Computed values

## Ba₃MoN₄ (Pbca)
r²SCAN, harmonic results
minimum optical phonon frequency at q = 0 (r2SCAN, imaginary given as negative): 33 cm-1
highest Γ-point phonon frequency without LO-TO splitting (r2SCAN): 860 cm-1
lowest cell-doubling phonon frequency (r2SCAN, negative if imaginary): 22 cm-1
frequency of the most unstable phonon mode from r2SCAN (negative, or 0 if all modes are stable): 0 cm-1
r²SCAN maximum phonon frequency ω_max: 861 cm-1
average phonon frequency (r2SCAN): 280 cm-1

## LiBC (P6₃/mmc)
r²SCAN, harmonic results
minimum optical phonon frequency at q = 0 (r2SCAN, imaginary given as negative): 178 cm-1
highest Γ-point phonon frequency without LO-TO splitting (r2SCAN): 1183 cm-1
lowest cell-doubling phonon frequency (r2SCAN, negative if imaginary): 116 cm-1
frequency of the most unstable phonon mode from r2SCAN (negative, or 0 if all modes are stable): 0 cm-1
r²SCAN maximum phonon frequency ω_max: 1277 cm-1
average phonon frequency (r2SCAN): 637 cm-1
measured: highest zone-centre phonon = 1167 cm⁻¹ (hexagonal, alternating B-C layers, single crystal, polarized Raman backscattering)

## AgAl(SO₄)₂ (C2/m)
r²SCAN+rVV10, harmonic results
minimum optical phonon frequency at q = 0 (r2SCAN, imaginary given as negative): 61 cm-1
highest Γ-point phonon frequency without LO-TO splitting (r2SCAN): 1295 cm-1
lowest cell-doubling phonon frequency (r2SCAN, negative if imaginary): -27 cm-1
frequency of the most unstable phonon mode from r2SCAN (negative, or 0 if all modes are stable): -27 cm-1
r²SCAN maximum phonon frequency ω_max: 1306 cm-1

## Zr₃NbC₄ (R-3m)
r²SCAN, harmonic results
minimum optical phonon frequency at q = 0 (r2SCAN, imaginary given as negative): 113 cm-1
highest Γ-point phonon frequency without LO-TO splitting (r2SCAN): 685 cm-1
lowest cell-doubling phonon frequency (r2SCAN, negative if imaginary): 76 cm-1
frequency of the most unstable phonon mode from r2SCAN (negative, or 0 if all modes are stable): 0 cm-1
r²SCAN maximum phonon frequency ω_max: 685 cm-1
average phonon frequency (r2SCAN): 375 cm-1

## Ba2Sn2Bi (Cmmm)
r²SCAN, harmonic results
minimum optical phonon frequency at q = 0 (r2SCAN, imaginary given as negative): 35 cm-1
highest Γ-point phonon frequency without LO-TO splitting (r2SCAN): 165 cm-1
lowest cell-doubling phonon frequency (r2SCAN, negative if imaginary): 15 cm-1
frequency of the most unstable phonon mode from r2SCAN (negative, or 0 if all modes are stable): 0 cm-1
r²SCAN maximum phonon frequency ω_max: 165 cm-1
average phonon frequency (r2SCAN): 76 cm-1

## chalcopyrite-type CuPN₂
r²SCAN, harmonic results
minimum optical phonon frequency at q = 0 (r2SCAN, imaginary given as negative): 116 cm-1
highest Γ-point phonon frequency without LO-TO splitting (r2SCAN): 1016 cm-1
lowest cell-doubling phonon frequency (r2SCAN, negative if imaginary): 97 cm-1
frequency of the most unstable phonon mode from r2SCAN (negative, or 0 if all modes are stable): 0 cm-1
r²SCAN maximum phonon frequency ω_max: 1113 cm-1
average phonon frequency (r2SCAN): 493 cm-1

## cubic K₃Sb (Fm-3m)
r²SCAN, harmonic results
minimum optical phonon frequency at q = 0 (r2SCAN, imaginary given as negative): 62 cm-1
highest Γ-point phonon frequency without LO-TO splitting (r2SCAN): 118 cm-1
lowest cell-doubling phonon frequency (r2SCAN, negative if imaginary): -16 cm-1
frequency of the most unstable phonon mode from r2SCAN (negative, or 0 if all modes are stable): -16 cm-1
r²SCAN maximum phonon frequency ω_max: 142 cm-1